First-principles data

crystal, space group, system, method, remark, ΔH_f [eV per atom], experimental value
Li2PbO3, C2/c, -, MACE-MPA-0 (machine-learned potential), -, -1.58, -
tetragonal Ta5 W4, "I4/mmm, no. 139", -, r2SCAN, -, -0.09, -
LaY5Bi6, C2/m, -, PBEsol, -, -0.97, -
Ti2Se3, R-3c, -, r2SCAN+D3(BJ)-ATM, -, -1.32, -
hexagonal Au1 In1, "P63/mmc, no. 194", -, PET-OMat-S (machine-learned potential), -, -0.24, "Au1 In1 (phase not stated): formation enthalpy = -10.8 kcal/mol, or -0.234 eV/atom (298.15 K)"
trigonal Cs2 O6 Pd1 Te1, "P-3m1, no. 164", -, PBEsol, -, -1.23, -
tetragonal Cl1 O3 Sc1 Sr2, "P4/nmm, no. 129", -, r2SCAN, -, -3.35, -
trigonal Cl6 Hg1 Rb1 Tl1, "P312, no. 149", -, HSE06, doubtful: it includes the strain energy of another functional's geometry, -1.03, -
rhombohedral Bi1 Cs3 Cu1 Rb2 Sb1, "R3m, no. 160", -, WC, doubtful: it includes the strain energy of another functional's geometry, -0.34, -
tetragonal Bi1 In1 Sn1, "I4mm, no. 107", -, PBEsol, -, 0.03, -
hexagonal Mo3 Rb1 Se3, "P63/m, no. 176", -, LDA, doubtful: it includes the strain energy of another functional's geometry, -0.72, -
ZnSnPSb, Cc, -, PET-MAD-S 1.6 (machine-learned potential), -, -0.17, -
Ba6PtS5, C2/m, -, PBEsol, -, -1.88, -
triclinic Al1 Ga1 Mg1 S3 Te1, "P1, no. 1", -, PET-OMat-S (machine-learned potential), -, -0.90, -
Ag4Cu, C2/c, -, r2SCAN, -, 0.07, -
Sc2Ag2Al, Cmmm, -, PET-OMat-S (machine-learned potential), -, -0.31, -
tetragonal As2 Ba1 Ni1 Ti1, "I-4m2, no. 119", -, MS1, doubtful: it includes the strain energy of another functional's geometry, -0.94, -
Cu7Al, R-3m, -, PET-OMat-S (machine-learned potential), -, -0.01, -
monoclinic Ag2 Au1 Bi2 Fr1 K2, "C2/m, no. 12", -, TPSS, doubtful: it includes the strain energy of another functional's geometry, -0.26, -
orthorhombic Ga1 O1 Sc2 Y1, "Cmcm, no. 63", -, r2SCAN+rVV10, -, -1.63, -
Sc2CdS4 thiospinel, -, -, LDA, -, -1.69, -
rhombohedral Al6 Nb1 Pt2 W3, "R3m, no. 160", -, PBEsol, -, -0.40, -
orthorhombic Al3 Cu1 Ru2, "Cmmm, no. 65", -, vdW-DF-cx, doubtful: it includes the strain energy of another functional's geometry, -0.56, -
HfSn2S3Se3, R3, -, r2SCAN+D3(BJ)-ATM, -, -0.85, -
orthorhombic Nb1 O8 Sc2 Ta1, "Immm, no. 71", -, MS-PBEl, -, -3.05, -
MoNi8, I4/mmm, -, r2SCAN-L, doubtful: it includes the strain energy of another functional's geometry, -0.02, -
hexagonal F1 I2 La1, "P63/mmc, no. 194", "atomically thin sheet, layer number N = 1", BLYP+D3(BJ), -, -2.83, -
trigonal Bi1 La3 Se2, "P-3m1, no. 164", -, PBEsol, -, -1.69, -
orthorhombic Ga1 In1 Sb2, "Pmc21, no. 26", -, HSE06, doubtful: it includes the strain energy of another functional's geometry, -0.22, -
Au4In2SnSb, Pmm2, -, MS0, -, -0.23, -
tetragonal H4 K1 Mg1 Rb1, "I4mm, no. 107", -, PET-MAD-S 1.6 (machine-learned potential), -, -0.32, -
Zr3Al2, P42/mnm, -, vdW-DF2, doubtful: it includes the strain energy of another functional's geometry, -0.40, "formation enthalpy = -245 kJ/mol (tetragonal Al2Zr3 type (tP20), 298 K, solution calorimetry in liquid Al)"